First-principles data

Calculations on ilmenite-type TiNiO3 with r2SCAN meta-GGA yield a crystallographic density Dx of 5.13 g/cm^3, a decomposition energy ΔEd (compound minus competing phases) of -7 meV/atom and an energy of cohesion of 6.05 eV per atom. When TiNiO3 (R-3) is measured, the density is 5 g/cm³ (hexagonal, 298 K).

With spin-polarised G₀W₀@HSE06, we obtain for CrFe3Zn2O8 in No. 166 a separation between the conduction band edge and the lowest unoccupied d level in G₀W₀ starting from HSE06 of 0.00 eV.

With DFT-LDA, we obtain for BiAlMg14 in No. 187 a shear modulus μ of 16 GPa and an E-modulus of 43.8 GPa.

Calculations on VMnGa5 in P4/mbm (double counting: fixed, bands: pbesol, kelvin: 600) with PBEsol+DMFT at 600 K with a fixed double counting, paramagnetic yield a paramagnetic DMFT band gap of 0.0 eV, a maximum single-axis long-lived local moment of the paramagnetic phase from DMFT of 2.43 μ_B and a largest DMFT instantaneous on-site magnetic moment (z component) of 2.91 μ_B.

With r2SCAN meta-GGA, we obtain for Cu2LiPS4 in No. 121 a crystallographic density Dx of 3.41 g/cm^3, a decomposition energy ΔEd (compound minus competing phases) of -7 meV/atom and an energy of cohesion of 3.69 eV per atom.

With r2SCAN meta-GGA, we obtain for Co23B6 in Fm-3m a bulk elastic modulus of 232 GPa.

Calculations on Co3LaGeC in No. 191 with r2SCAN meta-GGA yield a net spin moment of 0.00 μB per atom.

Calculations on the (114) facet of In4Rb in No. 139 with r2SCAN meta-GGA yield a surface energy γ of 0.50 J m⁻².

Calculations on the (010) facet of SnTi3O8 in No. 3 with r2SCAN meta-GGA yield a surface energy γ of 1.33 J m⁻².

With r2SCAN meta-GGA, we obtain for the (112) facet of AlNi6Mn in No. 123 an E_vac − EF of 4.73 eV.

Calculations on Zn2As2O7 in No. 12 with derived from r2SCAN and from AFQMC on cohesion (with the RPA's size correction) yield a volume-normalised AFQMC cohesive energy of 0.3451 eV/Å³.

With r2SCAN+U, we obtain for MnRb3O3 in No. 14 a crystallographic density Dx of 4.19 g/cm^3 and a decomposition energy ΔEd (compound minus competing phases) of -48 meV/atom.

With r2SCAN+DMFT at 600 K with a fixed double counting, paramagnetic, we obtain for MnFeAl4 in P4/mmm a paramagnetic DMFT band gap of 0.0 eV, an instantaneous on-site magnetic moment m_inst (DMFT) of 2.16 μ_B and a long-time μ_loc (DMFT) of 1.18 μ_B.

With r2SCAN meta-GGA, we obtain for Ti6O in P-31m a ΔHf of -0.88 eV per atom.

With r2SCAN+U, we obtain for CaCoF6 in P-1 a crystallographic density Dx of 3.38 g/cm^3 and a decomposition energy ΔEd (compound minus competing phases) of -30 meV/atom.

With PBEsol+DMFT at 600 K with a fixed double counting, we obtain for GaRhCoMn in No. 216 a magnetic-ion contribution to the states at the poorer edge of the DMFT gap (0 if there is no gap or a wide band sets it) of 0.00 %.

With HSE06 hybrid DFT, we obtain for Al2SrO4 in No. 5 a calculated VBM–CBM gap of 5.89 eV. As measured, Al2SrO4 (P21) has an optical gap of 6.5 eV (onset of fundamental absorption in VUV spectra).

With r2SCAN meta-GGA, we obtain for the (01-12) facet of Ti6GeN in No. 166 a surface energy γ of 2.20 J m⁻².

With HSE06 hybrid DFT, we obtain for AgKSe in No. 129 a calculated VBM–CBM gap of 1.43 eV.

Calculations on the (114) surface of Zn3MnS4 in P-4m2 with r2SCAN meta-GGA yield an ionisation energy of 6.10 eV.

Calculations on beta-V2O5 in No. 11 with r2SCAN+rVV10 yield a ΔHf of -2.49 eV per atom. In the lab, V2O5 (Pmmn) shows a formation enthalpy of -370.6 kcal/mol (298.15 K).

Calculations on the (001) facet of W2Tb2C3 in No. 12 with r2SCAN meta-GGA yield an E_vac − EF of 4.45 eV.

With the relaxation of a second structure type (r2SCAN), we obtain for NiSn2 in Fm-3m a calculated Eg^KS(rutile phase) − Eg^KS(initial phase) of 0.00 eV and a volume difference of the rutile phase relative to the original structure of 9 %.

With diffusion Monte Carlo on cohesion (with LDA's fixed nodes), we obtain for MgSiAsP in No. 24 an E_coh (DMC) of 3.61 eV per atom.